hafnium silicide (Hf$_{2}$Si) (space group I4/mcm), neutral Si monovacancy (VSi), 24-atom supercell by DFT-PBE -> DOS within ~0.4 eV of E$_{F}$ 0.515 states/eV per atom
tetragonal SrHfO3 (space group I4/mcm) by DFT-PBE -> ΔH$_{f}$ -3.34 eV per atom; vs experimental value: SrHfO3 (Pnma): formation enthalpy = -3.697 eV/atom (298 K, Kubaschewski's thermochemical tables)
ordered InGa$_{0.5}$Al$_{0.5}$O$_{3}$ (space group R3) by SevenNet-l3i5 (machine-learned potential) -> modulus of rigidity (Hill average) 77.22 GPa, isotropic Young's modulus in the Voigt–Reuss–Hill (VRH) scheme 202.7 GPa, c$_{11}$ 311.9 GPa, c$_{12}$ 144.3 GPa, c$_{13}$ 109.6 GPa, c$_{33}$ 280.5 GPa
(001) NiAsSe surface (space group P2$_{1}$3), t$_{film}$ = 11.8 Å by DFT-PBE -> γ$_{surf}$ 0.45 J/m^2